Relaxed structures from a DFT study of Ag on Zn's site in ZnS (F-43m)

They can include metastable forms and reference structures, such as a clean host or a free molecule. Learned potentials proposed many of the starting structures, and made any amorphous part.

A periodic cell (1 Ag, 27 S and 26 Zn atoms, charge -1), relaxed in r2SCAN with forces of up to 0.10 eV/Å left:
54
Lattice="-8.0852 0 8.0852 0 8.0852 8.0852 -8.0852 8.0852 0" pbc="T T T"
S -4.04 4.037 4.043
S -6.736 6.727 4.046
S -9.435 9.429 4.039
Zn -5.391 5.393 5.394
Zn -8.085 8.09 5.381
Zn -10.777 10.78 5.391
S -6.735 4.036 6.737
S -9.429 6.732 6.738
S -4.04 6.727 6.739
S -12.128 9.43 6.736
S -6.738 9.427 6.741
S -9.435 12.124 6.735
Ag -8.09 0.071 8.08
Zn -8.086 5.383 8.087
Zn -10.788 8.087 8.084
Zn -5.379 8.089 8.085
Zn -13.473 10.786 8.104
Zn -8.087 10.792 8.086
Zn -10.774 13.482 8.105
S -9.435 4.032 9.436
S -12.125 6.729 9.437
S -6.737 6.734 9.431
S -9.431 9.425 9.434
S -4.036 9.428 9.437
S -12.124 12.127 9.434
S -6.733 12.121 9.438
S -14.725 9.521 9.533
S -9.503 14.745 9.507
Zn -10.776 5.393 10.777
Zn -13.474 8.099 10.784
Zn -8.085 8.087 10.789
Zn -16.15 10.788 10.786
Zn -10.784 10.789 10.785
Zn -5.39 10.778 10.778
Zn -13.471 13.475 10.783
Zn -8.101 13.482 10.774
Zn -10.777 16.149 10.778
S -9.435 6.73 12.13
S -12.127 9.431 12.125
S -6.734 9.429 12.13
S -14.817 12.129 12.135
S -9.43 12.129 12.124
S -12.129 14.817 12.131
Zn -10.786 8.101 13.472
Zn -13.47 10.786 13.471
Zn -8.103 10.786 13.471
Zn -16.153 13.484 13.48
Zn -10.783 13.473 13.471
Zn -13.479 16.152 13.479
S -9.532 9.525 14.723
S -12.134 12.131 14.822
S -14.748 14.743 14.751
Zn -10.787 10.788 16.15
Zn -13.481 13.483 16.155

A periodic cell (1 Ag, 27 S and 26 Zn atoms, charge +1), relaxed in r2SCAN:
54
Lattice="-8.0852 0 8.0852 0 8.0852 8.0852 -8.0852 8.0852 0" pbc="T T T"
Zn -2.709 5.391 2.692
S -4.048 4.017 4.038
S -6.74 6.721 4.036
S -9.433 9.413 4.031
Zn -2.707 2.681 5.382
Zn -5.391 5.39 5.381
Zn -0.036 5.362 5.356
Zn -8.085 8.081 5.385
S -6.747 4.035 6.729
S -9.441 6.73 6.731
S -4.046 6.724 6.726
S -12.145 9.411 6.737
S -6.738 9.422 6.727
S -9.442 12.096 6.73
Zn -5.396 2.714 8.079
Zn -8.093 5.395 8.079
Zn -2.716 5.369 8.059
Zn -10.79 8.081 8.085
Zn -5.394 8.081 8.072
Ag -0.017 8.068 8.069
Zn -8.091 10.768 8.081
Zn -5.389 13.456 8.095
S -9.444 4.035 9.424
S -12.139 6.721 9.429
S -6.745 6.732 9.425
S -9.446 9.422 9.431
S -4.042 9.415 9.418
S -12.137 12.124 9.432
S -6.739 12.096 9.43
S -14.762 9.495 9.502
S -9.491 14.704 9.483
Zn -8.093 2.717 10.779
Zn -5.402 5.398 10.769
Zn -13.48 8.093 10.778
Zn -8.099 8.082 10.774
Zn -2.694 8.093 10.765
Zn -10.793 10.779 10.777
Zn -5.391 10.766 10.779
Zn -8.072 13.45 10.789
S -9.45 6.726 12.121
S -12.14 9.429 12.116
S -6.755 9.416 12.127
S -14.821 12.122 12.12
S -9.453 12.129 12.116
S -12.136 14.822 12.122
Zn -10.799 8.102 13.456
Zn -5.414 8.092 13.475
Zn -13.478 10.779 13.465
Zn -8.101 10.808 13.454
Zn -10.785 13.48 13.472
S -9.517 9.503 14.732
S -12.14 12.129 14.807
S -14.788 14.699 14.753
Zn -10.797 10.804 16.156

A periodic cell (1 Ag, 27 S and 26 Zn atoms, charge +1, atomic moments summing to 1.5 μB), relaxed in r2SCAN with forces of up to 0.10 eV/Å left:
54
Lattice="-8.0852 0 8.0852 0 8.0852 8.0852 -8.0852 8.0852 0" pbc="T T T"
Zn -2.707 2.704 0.005
Zn -2.72 0.038 2.718
Zn -5.392 2.709 2.692
Zn -0.01 2.704 2.708
Zn -8.069 5.391 2.718
Zn -2.693 5.381 2.694
Zn -5.348 8.071 2.736
S -4.042 4.034 4.045
S -6.731 6.732 4.055
S -9.43 9.428 4.053
Zn -5.369 0.038 5.364
Zn -2.692 2.71 5.391
Zn -10.773 5.397 5.396
Zn -5.392 5.382 5.393
Zn -8.084 8.086 5.398
Zn -2.727 8.078 5.356
Zn -5.395 10.781 5.396
S -6.742 4.025 6.744
S -9.433 6.733 6.74
S -4.053 6.734 6.733
S -12.118 9.429 6.738
S -6.737 9.428 6.739
S -9.427 12.133 6.744
Ag -8.085 0.026 8.086
Zn -5.379 2.701 8.074
Zn -13.454 5.391 8.102
Zn -8.085 5.396 8.083
Zn -2.715 5.395 8.066
Zn -10.774 8.088 8.087
Zn -5.397 8.087 8.085
Zn -8.082 10.782 8.086
S -9.425 4.028 9.427
S -12.114 6.731 9.438
S -6.74 6.733 9.432
S -9.43 9.43 9.431
S -4.05 9.43 9.431
S -12.126 12.125 9.44
S -6.74 12.133 9.431
S -14.721 9.472 9.537
S -9.507 14.762 9.516
Zn -5.397 5.401 10.772
Zn -8.086 8.09 10.774
Zn -10.775 10.779 10.776
S -9.436 6.733 12.117
S -6.738 9.432 12.12
S -12.128 9.451 12.13
S -14.815 12.127 12.129
S -9.441 12.127 12.124
S -12.127 14.815 12.129
Zn -8.103 5.393 13.454
Zn -8.083 10.79 13.461
S -9.53 9.481 14.725
S -14.741 14.761 14.747
S -12.129 12.127 14.816

A periodic cell (1 Ag, 27 S and 26 Zn atoms, atomic moments summing to 0.8 μB), relaxed in r2SCAN with forces of up to 0.11 eV/Å left:
54
Lattice="-8.0852 0 8.0852 0 8.0852 8.0852 -8.0852 8.0852 0" pbc="T T T"
Zn -5.375 5.378 0.01
Zn -2.683 0.005 2.687
Zn -5.382 2.687 2.694
Zn -8.066 5.376 2.704
S -4.036 4.029 4.038
S -6.729 6.729 4.043
S -9.424 9.424 4.036
Zn -5.392 0.012 5.391
Zn -8.089 2.718 5.379
Zn -2.695 2.688 5.384
Zn -10.775 5.389 5.388
Zn -5.384 5.391 5.386
Zn -0.009 5.376 5.372
Zn -8.078 8.085 5.386
S -6.731 4.042 6.735
S -9.428 6.731 6.733
S -4.038 6.728 6.733
S -12.126 9.424 6.742
S -6.729 9.427 6.733
S -9.43 12.108 6.731
Ag -8.078 0.02 8.077
Zn -10.784 2.714 8.071
Zn -5.381 2.716 8.092
Zn -8.084 5.39 8.085
Zn -2.701 5.378 8.069
Zn -10.775 8.084 8.086
Zn -5.383 8.085 8.079
Zn -8.082 10.776 8.083
S -9.431 4.037 9.434
S -12.123 6.732 9.433
S -6.731 6.732 9.43
S -9.433 9.431 9.436
S -4.03 9.423 9.427
S -12.117 12.132 9.434
S -6.728 12.107 9.433
S -14.731 9.515 9.523
S -9.48 14.72 9.487
Zn -8.07 2.718 10.789
Zn -10.777 5.394 10.778
Zn -5.387 5.392 10.776
Zn -13.464 8.097 10.789
Zn -8.085 8.085 10.776
Zn -10.782 10.786 10.784
S -9.432 6.732 12.125
S -12.122 9.434 12.124
S -6.739 9.425 12.128
S -14.808 12.133 12.133
S -9.43 12.134 12.119
S -12.123 14.823 12.127
Zn -10.787 8.098 13.464
Zn -13.465 10.781 13.469
S -9.515 9.515 14.728
S -12.13 12.134 14.815
S -14.759 14.719 14.756

A periodic cell (1 Ag, 64 S and 63 Zn atoms, charge -1), relaxed in r2SCAN:
128
Lattice="-10.7802 0 10.7802 0 10.7802 10.7802 -10.7802 10.7802 0" pbc="T T T"
S -4.043 4.04 4.043
S -6.737 6.734 4.043
S -9.43 9.427 4.042
S -12.131 12.13 4.042
Zn -5.39 5.39 5.39
Zn -8.09 8.091 5.386
Zn -10.781 10.781 5.375
Zn -13.47 13.471 5.387
S -6.737 4.04 6.738
S -9.431 6.734 6.736
S -4.043 6.734 6.738
S -12.126 9.431 6.737
S -6.736 9.429 6.736
S -14.824 12.127 6.737
S -9.434 12.123 6.738
S -12.128 14.823 6.737
Zn -8.09 5.386 8.09
Zn -10.781 8.083 8.082
Zn -5.386 8.09 8.09
Zn -13.478 10.779 8.082
Zn -8.082 10.781 8.082
Zn -16.175 13.47 8.091
Zn -10.779 13.478 8.083
Zn -13.47 16.175 8.091
S -9.429 4.039 9.429
S -12.125 6.735 9.435
S -6.736 6.734 9.431
S -14.823 9.431 9.434
S -9.433 9.43 9.433
S -4.042 9.427 9.43
S -17.52 12.129 9.43
S -12.127 12.125 9.433
S -6.738 12.123 9.435
S -14.824 14.822 9.432
S -9.434 14.821 9.435
S -12.131 17.517 9.43
Ag -10.785 0.045 10.777
Zn -10.78 5.375 10.781
Zn -13.478 8.082 10.779
Zn -8.082 8.083 10.781
Zn -16.186 10.78 10.78
Zn -10.78 10.78 10.78
Zn -5.375 10.781 10.78
Zn -18.859 13.483 10.801
Zn -13.478 13.478 10.781
Zn -8.083 13.478 10.779
Zn -16.17 16.172 10.784
Zn -10.781 16.186 10.78
Zn -13.476 18.865 10.8
S -12.132 4.039 12.132
S -14.825 6.734 12.13
S -9.434 6.735 12.126
S -17.519 9.428 12.131
S -12.127 9.43 12.128
S -6.737 9.432 12.126
S -14.823 12.123 12.126
S -9.433 12.125 12.128
S -4.041 12.13 12.131
S -17.499 14.84 12.134
S -12.126 14.82 12.127
S -6.736 14.823 12.129
S -14.839 17.501 12.131
S -9.429 17.517 12.131
S -20.117 12.22 12.223
S -12.207 20.13 12.209
Zn -13.471 5.387 13.471
Zn -16.175 8.091 13.47
Zn -10.779 8.083 13.478
Zn -18.859 10.799 13.483
Zn -13.478 10.781 13.478
Zn -8.083 10.779 13.478
Zn -21.54 13.483 13.482
Zn -16.174 13.477 13.477
Zn -10.781 13.478 13.478
Zn -5.387 13.471 13.47
Zn -18.863 16.169 13.477
Zn -13.477 16.176 13.477
Zn -8.091 16.175 13.469
Zn -16.166 18.864 13.477
Zn -10.8 18.865 13.476
Zn -13.476 21.541 13.475
S -12.129 6.734 14.825
S -14.825 9.429 14.825
S -9.434 9.432 14.823
S -17.499 12.132 14.841
S -12.126 12.123 14.824
S -6.736 12.127 14.825
S -20.207 14.841 14.842
S -14.822 14.822 14.822
S -9.431 14.823 14.824
S -17.517 17.517 14.824
S -12.131 17.5 14.839
S -14.839 20.209 14.839
Zn -13.471 8.091 16.174
Zn -16.171 10.785 16.17
Zn -10.78 10.78 16.186
Zn -18.864 13.477 16.167
Zn -13.478 13.478 16.173
Zn -8.091 13.471 16.174
Zn -21.556 16.172 16.171
Zn -16.171 16.17 16.17
Zn -10.784 16.172 16.169
Zn -18.864 18.864 16.175
Zn -13.477 18.864 16.165
Zn -16.171 21.557 16.17
S -12.132 9.428 17.52
S -14.842 12.132 17.499
S -9.429 12.13 17.519
S -17.519 14.821 17.519
S -12.134 14.841 17.498
S -20.21 17.501 17.503
S -14.823 17.518 17.517
S -17.502 20.208 17.502
Zn -13.485 10.8 18.857
Zn -16.168 13.477 18.863
Zn -10.801 13.484 18.857
Zn -18.864 16.176 18.864
Zn -13.478 16.169 18.863
Zn -21.541 18.866 18.865
Zn -16.175 18.864 18.864
Zn -18.865 21.54 18.865
S -12.226 12.223 20.115
S -20.133 20.131 20.134
S -14.843 14.841 20.207
S -17.502 17.501 20.21
Zn -13.484 13.484 21.539
Zn -18.865 18.865 21.54
Zn -16.172 16.172 21.556

A periodic cell (1 Ag, 64 S and 63 Zn atoms, charge +1, atomic moments summing to 1.5 μB), relaxed in r2SCAN:
128
Lattice="-10.7802 0 10.7802 0 10.7802 10.7802 -10.7802 10.7802 0" pbc="T T T"
Zn -5.389 5.392 0.007
Zn -2.727 0.027 2.723
Zn -5.395 2.704 2.696
Zn -8.085 5.395 2.695
Zn -2.694 5.387 2.694
Zn -10.772 8.089 2.715
Zn -5.382 8.079 2.699
Zn -8.036 10.776 2.744
Zn -10.777 13.483 2.709
S -4.042 4.04 4.043
S -6.736 6.735 4.044
S -12.125 12.127 4.049
S -9.424 9.433 4.054
Zn -5.39 0.018 5.39
Zn -8.084 2.704 5.384
Zn -2.696 2.703 5.395
Zn -10.773 5.392 5.391
Zn -5.39 5.392 5.39
Zn -0.007 5.392 5.389
Zn -13.472 8.088 5.396
Zn -8.081 8.08 5.398
Zn -2.699 8.08 5.383
Zn -10.777 10.781 5.399
Zn -5.389 10.769 5.391
Zn -8.082 13.476 5.396
S -6.738 4.04 6.739
S -9.432 6.731 6.741
S -4.042 6.735 6.737
S -12.127 9.43 6.739
S -6.737 9.428 6.738
S -14.82 12.127 6.739
S -9.429 12.129 6.74
S -12.126 14.825 6.74
Zn -8.059 0.026 8.051
Zn -5.385 2.703 8.083
Zn -13.475 5.396 8.085
Zn -8.086 5.387 8.086
Zn -2.695 5.395 8.085
Zn -16.164 8.088 8.088
Zn -10.777 8.086 8.087
Zn -5.396 8.081 8.081
Zn -13.473 10.781 8.088
Zn -8.084 10.779 8.085
Zn -10.78 13.477 8.087
Zn -5.396 13.476 8.082
Zn -8.087 16.173 8.088
S -9.438 4.027 9.437
S -12.128 6.735 9.432
S -6.739 6.732 9.434
S -14.821 9.431 9.434
S -9.432 9.432 9.433
S -4.052 9.435 9.425
S -17.512 12.127 9.434
S -12.127 12.127 9.433
S -6.74 12.129 9.43
S -14.82 14.825 9.434
S -9.431 14.825 9.432
S -12.125 17.529 9.435
Ag -10.78 0.033 10.78
Zn -10.78 5.394 10.78
Zn -5.39 5.392 10.772
Zn -18.847 8.09 10.789
Zn -13.473 8.086 10.782
Zn -8.088 8.087 10.778
Zn -2.71 8.094 10.77
Zn -16.162 10.781 10.783
Zn -10.78 10.782 10.78
Zn -5.399 10.782 10.777
Zn -18.853 13.481 10.782
Zn -13.473 13.476 10.78
Zn -8.086 13.477 10.781
Zn -10.779 16.174 10.781
S -12.123 4.028 12.123
S -14.819 6.731 12.127
S -9.432 6.735 12.128
S -17.506 9.432 12.136
S -12.127 9.432 12.128
S -6.739 9.431 12.127
S -14.821 12.129 12.13
S -9.433 12.127 12.127
S -4.049 12.13 12.124
S -17.508 14.829 12.136
S -12.127 14.825 12.128
S -6.739 14.826 12.127
S -14.827 17.516 12.129
S -9.434 17.53 12.127
S -20.114 12.168 12.229
S -12.2 20.165 12.207
Zn -8.086 5.396 13.474
Zn -10.782 8.087 13.473
Zn -5.397 8.089 13.472
Zn -13.475 10.779 13.475
Zn -8.088 10.782 13.473
Zn -16.164 13.475 13.478
Zn -10.779 13.477 13.474
Zn -13.472 16.172 13.473
S -12.126 6.732 14.82
S -14.822 9.428 14.823
S -9.433 9.431 14.821
S -17.491 12.137 14.849
S -12.13 12.129 14.82
S -6.738 12.127 14.821
S -20.203 14.83 14.833
S -14.822 14.83 14.82
S -9.433 14.826 14.82
S -17.517 17.518 14.823
S -12.129 17.514 14.83
S -14.835 20.207 14.835
Zn -8.088 8.088 16.163
Zn -10.783 10.783 16.161
Zn -13.478 13.476 16.164
Zn -16.17 16.173 16.17
S -12.135 9.434 17.507
S -14.85 12.139 17.49
S -9.436 12.131 17.51
S -17.52 14.831 17.519
S -12.139 14.834 17.503
S -20.211 17.515 17.512
S -14.824 17.518 17.516
S -17.505 20.206 17.505
Zn -10.79 8.092 18.847
Zn -13.522 10.783 18.817
Zn -10.791 13.487 18.846
S -12.226 12.173 20.112
S -20.135 20.165 20.138
S -14.835 14.832 20.202
S -17.511 17.514 20.212
Zn -13.491 13.485 21.55

A periodic cell (1 Ag, 64 S and 63 Zn atoms, atomic moments summing to 0.8 μB), relaxed in r2SCAN:
128
Lattice="-10.7802 0 10.7802 0 10.7802 10.7802 -10.7802 10.7802 0" pbc="T T T"
Zn -5.389 5.392 0.004
Zn -8.072 8.071 0.006
Zn -2.687 0.009 2.689
Zn -5.387 2.694 2.693
Zn -8.082 5.387 2.698
Zn -10.772 8.066 2.717
Zn -5.391 8.088 2.696
S -4.042 4.039 4.043
S -6.736 6.734 4.044
S -9.426 9.43 4.044
S -12.121 12.131 4.039
Zn -5.39 0.006 5.391
Zn -8.087 2.695 5.393
Zn -2.694 2.695 5.388
Zn -10.776 5.392 5.392
Zn -5.39 5.391 5.39
Zn -0.004 5.392 5.389
Zn -13.472 8.085 5.392
Zn -8.083 8.087 5.391
Zn -2.697 8.087 5.39
Zn -10.777 10.781 5.386
S -6.737 4.039 6.738
S -9.431 6.736 6.737
S -4.043 6.734 6.737
S -12.127 9.432 6.737
S -6.734 9.43 6.736
S -14.824 12.124 6.738
S -9.431 12.126 6.738
S -12.128 14.82 6.736
Zn -8.094 0.009 8.092
Zn -5.394 2.694 8.088
Zn -13.477 5.396 8.083
Zn -8.085 5.392 8.086
Zn -2.698 5.387 8.083
Zn -16.17 8.085 8.088
Zn -10.779 8.085 8.084
Zn -5.389 8.088 8.085
Zn -0.008 8.067 8.064
Zn -13.475 10.78 8.087
Zn -8.082 10.78 8.083
Zn -10.779 13.477 8.084
S -9.431 4.045 9.431
S -12.128 6.739 9.434
S -6.735 6.736 9.432
S -14.824 9.432 9.434
S -9.432 9.432 9.433
S -4.04 9.431 9.428
S -17.525 12.13 9.441
S -12.127 12.127 9.434
S -6.737 12.126 9.432
S -14.826 14.82 9.433
S -9.431 14.822 9.432
S -12.131 17.508 9.428
Ag -10.78 0.012 10.78
Zn -8.076 2.722 10.8
Zn -10.781 5.389 10.781
Zn -5.391 5.392 10.777
Zn -13.477 8.085 10.782
Zn -8.084 8.085 10.78
Zn -2.707 8.072 10.773
Zn -16.176 10.78 10.784
Zn -10.78 10.781 10.781
Zn -5.385 10.781 10.777
Zn -13.477 13.476 10.781
Zn -8.084 13.476 10.78
Zn -10.781 16.171 10.78
S -12.13 4.043 12.131
S -14.825 6.736 12.13
S -9.432 6.739 12.129
S -17.521 9.431 12.134
S -12.128 9.432 12.129
S -6.735 9.432 12.127
S -14.823 12.126 12.13
S -9.433 12.127 12.128
S -4.035 12.13 12.122
S -17.498 14.843 12.138
S -12.129 14.822 12.13
S -6.735 14.82 12.129
S -14.833 17.508 12.13
S -9.428 17.508 12.133
S -20.13 12.213 12.218
S -12.178 20.114 12.188
Zn -13.475 5.392 13.475
Zn -8.083 5.396 13.478
Zn -10.782 8.085 13.477
Zn -5.391 8.086 13.472
Zn -18.851 10.803 13.493
Zn -13.479 10.78 13.479
Zn -8.086 10.78 13.475
Zn -21.541 13.505 13.49
Zn -16.17 13.477 13.48
Zn -10.781 13.477 13.478
Zn -13.476 16.172 13.477
S -12.13 6.736 14.825
S -14.826 9.43 14.826
S -9.433 9.432 14.825
S -17.498 12.135 14.843
S -12.129 12.127 14.824
S -6.736 12.124 14.824
S -20.202 14.845 14.846
S -14.822 14.828 14.823
S -9.431 14.821 14.826
S -17.514 17.524 14.826
S -12.13 17.505 14.837
S -14.823 20.213 14.824
Zn -8.088 8.085 16.169
Zn -16.17 10.783 16.171
Zn -10.784 10.78 16.175
Zn -18.861 13.478 16.172
Zn -13.479 13.478 16.17
Zn -16.17 16.172 16.171
S -12.134 9.43 17.518
S -14.842 12.136 17.499
S -9.439 12.13 17.523
S -17.517 14.827 17.519
S -12.138 14.845 17.497
S -20.21 17.504 17.505
S -14.826 17.524 17.516
S -17.518 20.213 17.518
Zn -13.49 10.803 18.849
Zn -16.171 13.477 18.862
Zn -10.799 13.505 18.852
Zn -18.864 16.172 18.865
S -12.211 12.213 20.124
S -14.842 14.844 20.203
S -17.507 17.507 20.212
S -20.161 20.114 20.154
Zn -13.485 13.502 21.541

A periodic cell (ZnS), relaxed in HSE06:
{"group": "Cm", "cell": {"a": 6.602, "b": 3.811, "c": 3.811, "beta": 125.26}, "sites": [["S", "2a", 0.2506, 0.5, 0.2507], ["Zn", "2a", 0.4994, 0.5, 0.9993]]}

A periodic cell (1 Ag, 27 S and 26 Zn atoms, charge +1, net moment 2 μB), relaxed in HSE06:
54
Lattice="-8.0852 0 8.0852 0 8.0852 8.0852 -8.0852 8.0852 0" pbc="T T T"
Zn -5.366 5.387 0.033
Zn -2.721 0.055 2.72
Zn -5.391 2.709 2.695
Zn -0.013 2.706 2.707
Zn -8.053 5.383 2.721
Zn -2.689 5.378 2.692
Zn -5.347 8.053 2.741
S -4.039 4.038 4.043
S -6.734 6.729 4.06
S -9.425 9.434 4.053
Zn -5.367 0.054 5.363
Zn -8.083 2.705 5.377
Zn -2.695 2.71 5.392
Zn -10.769 5.396 5.403
Zn -5.392 5.376 5.395
Zn -0.032 5.391 5.367
Zn -8.081 8.088 5.402
Zn -2.732 8.066 5.355
Zn -5.393 10.776 5.397
S -6.746 4.027 6.742
S -9.426 6.731 6.741
S -4.055 6.732 6.736
S -12.118 9.431 6.747
S -6.74 9.437 6.742
S -9.427 12.132 6.741
Ag -8.087 0.048 8.084
Zn -5.381 2.705 8.069
Zn -8.086 5.39 8.087
Zn -2.713 5.39 8.052
Zn -10.766 8.085 8.088
Zn -5.4 8.09 8.08
Zn -8.086 10.783 8.087
Zn -2.706 10.787 8.087
S -9.429 4.022 9.427
S -12.112 6.733 9.438
S -6.74 6.736 9.427
S -9.431 9.435 9.431
S -4.051 9.435 9.427
S -12.122 12.13 9.437
S -6.738 12.131 9.43
S -14.73 9.449 9.527
S -9.489 14.773 9.502
Zn -5.406 5.398 10.767
Zn -8.089 8.087 10.768
Zn -10.771 10.779 10.776
S -9.437 6.735 12.116
S -12.127 9.447 12.125
S -6.745 9.433 12.118
S -14.817 12.129 12.136
S -9.438 12.134 12.122
S -12.128 14.811 12.127
S -9.519 9.458 14.731
S -12.135 12.132 14.819
S -14.756 14.774 14.764

A periodic cell (1 Ag, 27 S and 26 Zn atoms, charge -1), relaxed in HSE06 with forces of up to 0.14 eV/Å left:
54
Lattice="-8.0852 0 8.0852 0 8.0852 8.0852 -8.0852 8.0852 0" pbc="T T T"
S -4.043 4.037 4.045
S -6.731 6.731 4.04
S -9.434 9.429 4.043
Zn -5.395 5.395 5.395
Zn -8.084 8.085 5.381
Zn -10.777 10.779 5.395
S -6.731 4.03 6.737
S -9.438 6.731 6.737
S -4.039 6.729 6.736
S -12.132 9.429 6.734
S -6.731 9.431 6.733
S -9.433 12.126 6.737
Ag -8.095 0.072 8.081
Zn -8.083 5.384 8.082
Zn -10.792 8.089 8.086
Zn -5.382 8.086 8.085
Zn -13.474 10.779 8.106
Zn -8.082 10.793 8.084
Zn -10.77 13.487 8.104
S -9.432 4.039 9.436
S -12.131 6.727 9.433
S -6.735 6.728 9.44
S -9.434 9.433 9.435
S -4.04 9.428 9.438
S -12.122 12.129 9.429
S -6.734 12.129 9.436
S -14.737 9.506 9.519
S -9.486 14.755 9.492
Zn -10.777 5.395 10.777
Zn -13.472 8.101 10.78
Zn -8.085 8.09 10.791
Zn -16.154 10.778 10.777
Zn -10.792 10.791 10.79
Zn -5.394 10.779 10.777
Zn -13.465 13.468 10.792
Zn -8.102 13.484 10.775
Zn -10.767 16.151 10.769
S -9.43 6.726 12.13
S -12.128 9.428 12.134
S -6.73 9.428 12.134
S -14.833 12.127 12.128
S -9.431 12.126 12.125
S -12.123 14.83 12.125
Zn -10.779 8.097 13.473
Zn -13.467 10.797 13.465
Zn -8.102 10.782 13.473
Zn -16.15 13.486 13.487
Zn -10.791 13.469 13.465
Zn -13.484 16.147 13.485
S -9.522 9.515 14.731
S -12.125 12.124 14.83
S -14.768 14.762 14.771
Zn -13.484 13.484 16.149
Zn -10.777 10.781 16.157

A periodic cell (1 Ag, 27 S and 26 Zn atoms, net moment 1 μB), relaxed in HSE06:
54
Lattice="-8.0852 0 8.0852 0 8.0852 8.0852 -8.0852 8.0852 0" pbc="T T T"
Zn -5.376 5.38 0.022
Zn -2.679 0.032 2.681
Zn -5.381 2.691 2.701
Zn -8.059 5.38 2.717
S -4.046 4.045 4.047
S -6.724 6.746 4.037
S -9.42 9.435 4.041
Zn -5.406 0.03 5.403
Zn -8.098 2.731 5.385
Zn -2.704 2.691 5.383
Zn -10.777 5.411 5.394
Zn -5.39 5.406 5.393
Zn -0.027 5.38 5.373
Zn -8.076 8.091 5.388
S -6.732 4.05 6.737
S -4.033 6.747 6.73
S -9.434 6.753 6.743
S -12.137 9.438 6.748
S -6.733 9.44 6.737
S -9.441 12.114 6.732
Ag -8.086 0.033 8.087
Zn -10.78 2.728 8.074
Zn -5.388 2.727 8.102
Zn -8.083 5.402 8.082
Zn -2.708 5.385 8.061
Zn -10.789 8.095 8.094
Zn -5.387 8.091 8.078
Zn -8.083 10.787 8.085
S -9.432 4.059 9.435
S -12.136 6.742 9.442
S -6.74 6.75 9.435
S -9.433 9.441 9.434
S -4.035 9.435 9.421
S -6.729 12.116 9.443
S -12.119 12.151 9.441
S -14.75 9.521 9.516
S -9.463 14.734 9.474
Zn -8.077 2.731 10.785
Zn -10.785 5.402 10.78
Zn -5.392 5.411 10.778
Zn -13.466 8.121 10.788
Zn -8.093 8.096 10.786
Zn -10.783 10.793 10.784
S -9.44 6.741 12.13
S -6.745 9.439 12.135
S -12.127 9.456 12.133
S -9.442 12.149 12.123
S -14.817 12.151 12.132
S -12.124 14.849 12.128
Zn -10.783 8.119 13.467
Zn -13.474 10.799 13.473
S -9.507 9.523 14.744
S -12.13 12.148 14.818
S -14.791 14.735 14.787

A periodic cell (1 Ag, 27 S and 26 Zn atoms, charge +1), relaxed in HSE06 with forces of up to 0.14 eV/Å left:
54
Lattice="-8.0852 0 8.0852 0 8.0852 8.0852 -8.0852 8.0852 0" pbc="T T T"
Zn -5.386 5.367 0.018
Zn -2.685 0.019 2.674
Zn -8.059 5.359 2.716
Zn -2.715 5.391 2.688
S -4.049 4.019 4.037
S -6.735 6.727 4.034
S -9.425 9.418 4.025
Zn -8.098 2.724 5.378
Zn -2.714 2.672 5.377
Zn -10.779 5.4 5.394
Zn -5.39 5.391 5.379
Zn -0.046 5.359 5.356
Zn -8.084 8.079 5.381
Zn -5.399 10.772 5.378
S -6.742 4.04 6.729
S -9.435 6.737 6.736
S -4.044 6.728 6.724
S -12.152 9.416 6.748
S -6.742 9.419 6.728
S -9.448 12.09 6.726
Zn -2.717 5.369 8.047
Zn -10.784 2.719 8.072
Zn -5.407 2.716 8.084
Zn -8.094 5.391 8.078
Zn -10.792 8.078 8.086
Zn -5.396 8.079 8.07
Ag -0.015 8.068 8.072
Zn -8.092 10.763 8.078
S -9.443 4.039 9.429
S -12.148 6.729 9.431
S -6.751 6.736 9.422
S -9.445 9.421 9.426
S -4.036 9.417 9.412
S -12.133 12.127 9.43
S -6.74 12.095 9.432
S -14.783 9.475 9.486
S -9.465 14.709 9.469
Zn -8.09 2.72 10.773
Zn -5.41 5.397 10.76
Zn -13.483 8.1 10.78
Zn -8.103 8.08 10.772
Zn -10.794 10.771 10.773
Zn -5.388 10.762 10.78
S -9.451 6.723 12.118
S -12.136 9.429 12.121
S -6.76 9.419 12.13
S -14.823 12.128 12.122
S -9.456 12.127 12.117
S -12.138 14.823 12.118
Zn -10.791 8.098 13.458
Zn -5.417 8.104 13.482
S -9.496 9.483 14.748
S -12.14 12.126 14.804
S -14.807 14.71 14.772

A periodic cell (ZnS), relaxed in DD-RSH-CAM:
{"group": "Cm", "cell": {"a": 6.602, "b": 3.811, "c": 3.811, "beta": 125.26}, "sites": [["S", "2a", 0.2506, 0.5, 0.2507], ["Zn", "2a", 0.4994, 0.5, 0.9993]]}

A periodic cell (1 Ag, 27 S and 26 Zn atoms, charge +1, net moment 2 μB), relaxed in DD-RSH-CAM:
54
Lattice="-8.0852 0 8.0852 0 8.0852 8.0852 -8.0852 8.0852 0" pbc="T T T"
Zn -2.707 2.703 0.002
Zn -5.359 5.379 0.048
Zn -2.724 0.069 2.723
Zn -5.39 2.709 2.696
Zn -0.018 2.708 2.709
Zn -8.039 5.374 2.729
Zn -2.688 5.375 2.691
Zn -5.34 8.044 2.749
S -4.04 4.04 4.042
S -6.734 6.732 4.066
S -9.423 9.436 4.058
Zn -2.738 8.061 5.349
Zn -5.363 0.069 5.359
Zn -8.082 2.707 5.375
Zn -2.696 2.71 5.391
Zn -10.765 5.394 5.406
Zn -5.392 5.372 5.396
Zn -0.047 5.384 5.361
Zn -8.081 8.088 5.406
Zn -5.394 10.773 5.4
S -6.748 4.029 6.742
S -9.425 6.732 6.742
S -4.059 6.735 6.734
S -12.113 9.433 6.749
S -6.741 9.438 6.742
S -9.425 12.127 6.742
Zn -2.719 5.384 8.037
Ag -8.089 0.058 8.083
Zn -5.38 2.707 8.063
Zn -8.086 5.39 8.087
Zn -10.762 8.085 8.088
Zn -5.402 8.09 8.08
Zn -8.085 10.777 8.087
S -9.429 4.024 9.425
S -12.106 6.735 9.438
S -6.741 6.737 9.426
S -9.431 9.435 9.431
S -4.054 9.438 9.423
S -12.12 12.132 9.439
S -6.74 12.126 9.428
S -14.726 9.445 9.532
S -9.487 14.767 9.504
Zn -5.409 5.398 10.764
Zn -8.089 8.087 10.765
Zn -10.769 10.777 10.775
S -9.439 6.739 12.112
S -6.749 9.437 12.114
S -12.128 9.452 12.124
S -14.815 12.131 12.138
S -9.44 12.138 12.119
S -12.128 14.809 12.127
S -9.521 9.455 14.727
S -12.139 12.136 14.817
S -14.755 14.768 14.765
